| Crystal | Symmetry | Case | expt. | Theory | Remark | Result |
|---|---|---|---|---|---|---|
| CaCuBiTe3 | P21/m | - | - | hybrid DFT (HSE06) | - | calculated band gap 1.45 eV |
| barium metastannate | Imma | - | BaSnO3 (Pm-3m): volume = 13.87 Å³/atom (diffraction) | DFT (PBEsol) | - | volume 14.0 Å³ per atom |
| In5NP2As2 | R3m | - | - | r2SCAN50 | - | calculated smallest direct gap 1.438 eV |
| CaTlSeCl | R3m | keeping the CaTlSeBr lattice | - | rVV10 | - | lowest optical phonon at the zone centre (negative if imaginary) 53.98 cm⁻¹ |
| Pd4Si | Cmmm | - | - | DFT-LDA | doubtful: it includes the strain energy of another functional's geometry | energy of formation -0.46 eV per atom |
| BaSrCu3O5 | Amm2 | -1% biaxial strain in the (001) plane | - | DFT (r2SCAN) | - | lowest optical phonon at the zone centre (negative if imaginary) 56.73 cm⁻¹ |
| Al6As5Sb | P3m1 | - | - | TASK | - | mean electron mass 0.41 electron masses |
| WMo2Pt | P42/mmc | - | - | AM05 | doubtful: it includes the strain energy of another functional's geometry | energy of formation -0.09 eV per atom |
| W3Zn2CdGa6 | Fmmm | - | - | PET-OMAD-S (machine-learned potential) | without LO-TO splitting | top optical phonon 249 cm⁻¹ |
| barium metaniobate | C2/m | under uniaxial strain of -2.4% in the [001] direction | unstrained BaNb2O6 (C2221): band gap = 3.77 eV (powder, diffuse reflectance) | hybrid DFT (HSE06) | - | calculated smallest direct gap 5.145 eV; energy relative to the unstrained cell 3.797 meV/atom; uniaxial stress, positive in tension -3.345 GPa |
| Y3AlN | Pm-3m | - | - | DFT (PBEsol) | - | volume 21.1 Å³ per atom |
| CaMgAl | Imma | - | - | hybrid DFT (HSE06) | - | calculated band gap 0.00 eV |
| KAuSe2 | P4/mbm | - | volume = 27.16 Å³/atom (diffraction) | r2SCAN+D3(BJ) | - | volume 26.9 Å³ per atom |
| Mg5ZnSe2Te4 | P3m1 | - | - | PET-OMAD-S (machine-learned potential) | without LO-TO splitting | top optical phonon 307 cm⁻¹ |
| Ti6InBi | Pm-3 | - | - | PET-OMAD-S (machine-learned potential) | without LO-TO splitting | top optical phonon 270 cm⁻¹ |
| ZrPdAg | P4/nmm | - | - | EAM (force field) | without LO-TO splitting | top optical phonon 201 cm⁻¹ |
| Cs2SnCl2I2 | I4/mmm | - | a = 5.59, c = 18.898 Å | DFT (r2SCAN) | - | lattice constant a 5.611 Å; lattice constant c 19.12 Å; density 3.912 g/cm³; mean distance to the nearest neighbour 3.180 Å |
| In2Al2Sb3As | R3m | - | - | hybrid DFT (HSE06) | - | calculated band gap 0.41 eV |
| Sr2Ca2Mg2SbAsP2 | Cm | - | - | HISS | - | mean electron mass 0.33 electron masses |
| Ti3Mo5 | P-4m2 | - | - | DFT (PBEsol) | - | bulk modulus 210 GPa |
| BeZn3O4 | P-4m2 | - | - | DFT (PBEsol) | - | energy of formation -1.73 eV per atom |
| Ti2ZnN | P63/mmc | -2.4% uniaxial strain along [1-100] | - | DFT (PBEsol) | without LO-TO splitting | top optical phonon 659 cm⁻¹ |
| strontium diiodide | R-3m | - | SrI2 (Pbca): volume = 41.18 Å³/atom (diffraction) | PET-OMAD-S+D3(BJ) (machine-learned potential) | - | volume 40.8 Å³ per atom |
| RaPtBr6 | R-3m | - | - | hybrid DFT (HSE06) | - | elastic Debye temperature 99.55 K |